[PET-MAD-S 1.6 (machine-learned potential)] Ca2AsH (P-3m1): cell volume per atom = 25.1 Å3/atom
[PET-MAD-S 1.6 (machine-learned potential)] Y3Sc2Al2N7 (R-3m) (remark: without LO-TO splitting): highest optical phonon frequency at Γ = 687 cm⁻¹
[optB88-vdW] RbCu4S3 (P4/mmm): calculated band-gap energy = 0.00 eV
[DFT-PBEsol] YNiAs (P-6m2): density of states within about 0.2 eV of the Fermi energy = 0.503 states/eV per atom, Fermi velocity averaged over the Fermi surface = 4.183 10⁵ m/s, intraband plasma frequency ω_p (isotropic average) = 3.913 eV, ħω_p,ab = 3.935 eV, bare c-axis plasma frequency ω_p,c = 3.870 eV, bulk resistivity × MFP, directional mean = 15.85 10⁻¹⁶ Ω m²
[DFT-r2SCAN] VCr3B2 (Fmm2): a = 4.292 angstrom, cell length b = 7.320 angstrom, unit-cell edge length c = 7.275 angstrom, calculated density = 6.641 g cm⁻³, average nearest-neighbour interatomic distance = 2.180 angstrom, minimum distance from B to its nearest neighbors = 2.146 angstrom
[GFN1-xTB (tight binding)] WSSe (P-6m2) (remark: doubtful: it relaxed to a cell whose proportions differ from the given one's by over 8%; without LO-TO splitting): highest optical phonon frequency at Γ = 439 cm⁻¹ [measured: WSSe (P3m1): highest zone-centre phonon 422 cm⁻¹ (film, 1 layer, 10 K, Raman)]
[DFT-r2SCAN] MgP (P-6m2) (remark: doubtful): Fermi velocity averaged over the Fermi surface = 5.997 10⁵ m/s
[DFT-r2SCAN] NbCoMo4 (Cmm2), +2.4% (001) biaxial strain, out-of-plane dimension fixed: density of states within about 0.2 eV of the Fermi energy = 0.771 states/eV per atom, energy difference ΔE with respect to the unstrained lattice = 29.23 meV/atom, mean biaxial stress (tension positive) = 12.16 GPa
[DFT-r2SCAN] Yb2AgRu3Si4 (C222): formation energy from the elements = -0.71 eV per atom
[DFT-r2SCAN] WCu2Ni (Pmmm): density of states within about 0.2 eV of the Fermi energy = 0.638 states/eV per atom, intraband plasma frequency ω_p (isotropic average) = 5.436 eV, bulk resistivity × MFP, directional mean = 8.574 10⁻¹⁶ Ω m²
[DFT-r2SCAN] YTaGe (P4/nmm), same cell size and shape as YZrGe: c-axis resistivity scaling figure of merit (ρ_0λ) = 35.95 10⁻¹⁶ Ω m²
[evGW@r2SCAN] RbAlTe2 (I4/mcm), same cell size and shape as KAlTe2: calculated direct band gap = 3.536 eV
[DFT-r2SCAN] Cd2SnSe4 (I-42m): formation energy from the elements = -0.61 eV per atom
[DFT-HSE06] BaC2N2Se2 (C2/c): calculated direct band gap = 4.624 eV
[M08-SO] MgMnC2O6 (R-3), -1% equibiaxial strain in (10-10): magnetization M = 0.50 Bohr magnetons per atom
[DFT-PBEsol] HfTi2PtS8 (C2/m): calculated density = 5.168 g cm⁻³, average nearest-neighbour interatomic distance = 2.417 angstrom, a = 11.87 angstrom, cell length b = 6.843 angstrom, unit-cell edge length c = 6.934 angstrom, β (conventional cell) = 124.1 deg
[DFT-PBEsol] Sc2InAlN4 (R-3m): stiffness matrix element C33 = 423.5 GPa, stiffness matrix element C44 = 106.4 GPa, Voigt-Reuss-Hill Poisson ratio ν_VRH = 0.256, polycrystalline P-wave velocity = 8.272 km s⁻¹, S-wave velocity of the polycrystalline material = 4.734 km s⁻¹, Debye temperature from elastic wave velocities = 708.6 K
[HISS] WRuNi2 (P4/mmm): lowest ω_opt(Γ) (< 0 if imaginary) = 124.2 cm⁻¹
[SCAN] SrPtNi (Imma): calculated band-gap energy = 0.00 eV
[AM05] HgIn2TeSe3 (Cm): HgIn2Se4–HgIn2Te4 mixing energy (P-42m endmembers as reference) = 3.256 meV/atom
[TM] HfRuVN3 (Imm2): calculated band-gap energy = 0.00 eV
[DFT-HSE06] Nb6InSn (Pm-3), uniaxial [001] strain of -1%: density of states within about 0.2 eV of the Fermi energy = 1.131 states/eV per atom
[WC] indium(II) oxide (I4/mmm), under 8 GPa: cell volume per atom = 16.8 Å3/atom
[AM05] K3VO8 (I-42m) (remark: doubtful): mean high-frequency relative permittivity = 2.942, orientationally averaged refractive index in the long-wavelength limit = 1.715